DFT results

| Compound | Symmetry | System | experiment | Functional | Remark | Result |
|---|---|---|---|---|---|---|
| CaYS2 | P63/mmc | - | - | PBEsol | - | cell volume per atom 21.3 Å³ per atom |
| P2SSe2 | Immm, orthorhombic | - | - | PBEsol | - | calculated density 4.474 g/cm^3; average distance from each atom to its closest neighbor 2.461 Å; unit-cell parameter a 3.470 Å; lattice parameter b 5.179 Å; c-axis length 10.41 Å; mean distance between the phosphorus site and the 6 closest atoms 2.506 Å |
| Ti4TaAg3Al2 | P4mm, tetragonal | lattice parameters set to Ti4TaRu3Al2 values | - | r2SCAN | - | electronic DOS in a window of about ±0.2 eV centered on the Fermi energy 0.779 states/eV per atom; spin polarisation in the vicinity of the Fermi level -0.49 %; highest spin magnetic moment among all atomic sites 0.811 Bohr magnetons |
| CdS | R3m | - | CdS (wurtzite, P63mc): band gap 2.42 eV (at Γ) | revPBE0 | - | calculated Eg 2.97 eV |
| HfZr5C3N3 | P3m1, trigonal | - | - | r2SCAN | - | calculated density 7.891 g/cm^3; average distance from each atom to its closest neighbor 2.288 Å; unit-cell parameter a 3.230 Å; c-axis length 16.60 Å; mean distance between the zirconium site and the 6 closest atoms 2.323 Å |
| LiLaNBr | R3m, rhombohedral | - | - | AM05 | - | cell volume per atom 21.7 Å³ per atom |
| wolframite-type GaTaO4 | P2/c | +0.5% uniaxial strain along [100] | GaTaO4 (P2/c): a = 4.593, b = 5.569, c = 4.965 Å (298 K, synchrotron powder XRD, on the paper's own axes) | r2SCAN | - | unit-cell parameter a 4.617 Å; lattice parameter b 5.564 Å; c-axis length 4.958 Å; calculated density 8.205 g/cm^3; average distance from each atom to its closest neighbor 1.927 Å; d_min(Ga–first shell) 1.953 Å |
| 3R-molybdenum(IV) sulfide | - | uniaxial strain ε = +2% along [1-100] | unstrained MoS2 (P63/mmc): highest zone-centre phonon 470 cm⁻¹ (300 K, infrared reflectivity) | rVV10 | without LO-TO splitting | maximum zone-center phonon frequency (no LO-TO splitting) 437 1/cm |
| In3GaS2Te4 | P1, triclinic | - | - | r2SCAN | - | electron effective mass 0.19 m0 |
| HgPbS2 | P-4m2, tetragonal | - | - | TPSS | - | calculated Eg 0.65 eV |
| palladium (Pd) | - | uniaxial strain ε = +3.6% along [110] | - | EAM (force field) | - | energy relative to the unstrained structure 4.966 meV atom⁻¹; tension-positive uniaxial stress 2.688 GPa |
| Ti2PdCu | P4/mmm, tetragonal | lattice parameters set to Sc2PdCu values | - | MGGAC | - | net magnetic moment μ 0.59 Bohr magnetons per atom |
| VMnSe2 | P-4m2, tetragonal | - | - | PBEsol+DMFT | - | maximum dynamically screened moment of a d shell in the paramagnetic state 1.779 Bohr magnetons; largest instantaneous d-shell magnetic moment 2.635 Bohr magnetons; quasiparticle mass enhancement 3.912 |
| RbNaCdS2 | I-4m2, tetragonal | - | - | r2SCAN | - | ΔEf -1.12 eV/atom |
| VWSe2Te2 | P3m1, trigonal | lattice parameters set to TaWSe2Te2 values | - | r2SCAN+rVV10 | - | electronic DOS in a window of about ±0.2 eV centered on the Fermi energy 0.121 states/eV per atom; spin polarisation in the vicinity of the Fermi level 73.97 %; highest spin magnetic moment among all atomic sites 1.185 Bohr magnetons |
| Ta2MoCB2 | Pm, monoclinic | - | - | AM05 | - | electronic DOS in a window of about ±0.2 eV centered on the Fermi energy 0.365 states/eV per atom |
| HfSiC2 | Cm, monoclinic | - | - | r2SCAN | doubtful | electron effective mass 0.42 m0 |
| Ag2In2GeO6 | C2/m, monoclinic | - | - | B3LYP | - | cell volume per atom 15.2 Å³ per atom |
| Mo2TiSe6 | C2/m, monoclinic | - | - | rVV10 | - | mean distance between the molybdenum site and the 6 closest atoms 2.615 Å |
| Ga3AlPAs3 | R3m, rhombohedral | (11-20)-plane biaxial strain: +2.4% | - | DD-r2SCANH | - | calculated lowest direct band-gap energy E_dir 1.427 eV |
| W3N | P6322, hexagonal | - | - | r2SCAN+SOC | - | ΔEf -0.01 eV/atom |
| MoReS3Te | P3m1 | - | - | rMS-RPBEl | doubtful: it includes the strain energy of another functional's geometry | ΔEf -0.34 eV/atom |
| Ti3SO5 | P31m, trigonal | - | - | rVV10 | - | ΔEf -2.78 eV/atom |
| HfPtPdCu | I-4m2, tetragonal | - | - | PET-MAD-S 1.6 (machine-learned potential) | - | minimum optical phonon frequency ω_min at the Γ point (imaginary modes negative) 123.7 1/cm |